Q: What does vdW-DF-cx give for tetragonal TaTi5Co2 (P-4m2, no. 115) (remark: doubtful: it includes the strain energy of another functional's geometry)?
A: The formation energy is -0.16 eV per atom.

Q: What does r²SCAN give for tetragonal UIn (P4/mmm, no. 123)?
A: The formation energy is -0.01 eV per atom.

Q: What does PET-OMat-S (machine-learned potential) give for orthorhombic Bi2Al3P3S3 (Pmm2, no. 25)?
A: The formation energy is -0.36 eV per atom.

Task: estimate the PBEsol result for double perovskite Sr2CoNbO6 (Fm-3m, no. 225).
Answer: formation energy -2.60 eV per atom

Task: estimate the RPA@r2SCAN result for tetragonal YIn2AlN4 (I4/mmm, no. 139).
Answer: formation energy -0.65 eV per atom

Task: estimate the r²SCAN result for trigonal CaInAlF6 (P312, no. 149).
Answer: formation energy -3.48 eV per atom

Task: estimate the rev-vdW-DF2 result for GaBN2 (P-6m2).
Answer: formation energy 0.08 eV per atom

Q: What does PBEsol give for orthorhombic Mg2SbPO6 (Cmcm, no. 63)?
A: The formation energy is -2.42 eV per atom.

Task: estimate the PBEsol result for monoclinic La4Rh4InPb (C2/m, no. 12).
Answer: formation energy -0.66 eV per atom

Q: What does PBEsol give for Ti2AlC MAX phase?
A: The formation energy is -0.77 eV per atom.

Q: What does WC give for monoclinic AgGe2As3 (Cc, no. 9) (remark: doubtful: it includes the strain energy of another functional's geometry)?
A: The formation energy is 0.09 eV per atom.

Q: What does SevenNet-0 (machine-learned potential) give for orthorhombic ZnSnO2 (Pmmn, no. 59)?
A: The formation energy is -1.09 eV per atom.

Task: estimate the HSE06 result for orthorhombic Y5ScGa2O2 (Amm2, no. 38).
Answer: formation energy -1.53 eV per atom

Q: What does PBEsol give for tetragonal Ti5Mo4Ni (P4/mmm, no. 123)?
A: The formation energy is -0.14 eV per atom.

Q: What does SevenNet-0 (machine-learned potential) give for tetragonal LiRhCo2C (P4/mmm, no. 123)?
A: The formation energy is -0.08 eV per atom.

Task: estimate the r2SCAN+D3(BJ) result for orthorhombic AgC2N3 (Cmcm, no. 63).
Answer: formation energy 0.36 eV per atom

Task: estimate the HSE06 result for trigonal La2Y3ScS9 (P3m1, no. 156).
Answer: formation energy -2.18 eV per atom

Q: What does MACE-MPA-0 (machine-learned potential) give for tetragonal K2Mg2SbBi (I-4m2, no. 119)?
A: The formation energy is -0.54 eV per atom.

Task: estimate the OFR2 result for hexagonal ScP (P63/mmc, no. 194).
Answer: formation energy -1.50 eV per atom
As measured, ScP (Fm-3m) has a formation enthalpy of -343 kJ/mol (298 K, Knudsen effusion at 1767-2209 K).

Q: What does PBEsol give for rhombohedral ordered NaMg0.5Hg0.5F3 (R3, no. 146) (R3 configuration, 77% heteroatomic pairs)?
A: The formation energy is -2.58 eV per atom.

Task: estimate the PBEsol result for trigonal NaCrS2 (P-3m1, no. 164).
Answer: formation energy -0.95 eV per atom

Q: What does SevenNet-0 (machine-learned potential) give for Cr4N3 (I4/mmm)?
A: The formation energy is -0.52 eV per atom.

Q: What does BEEF-vdW give for Hf3Co2Ni2Si5 (Pmm2)?
A: The formation energy is -0.53 eV per atom.

Q: What does MACE-MPA-0 (machine-learned potential) give for trigonal CaLaAg2Pb2 (P-3m1, no. 164)?
A: The formation energy is -0.44 eV per atom.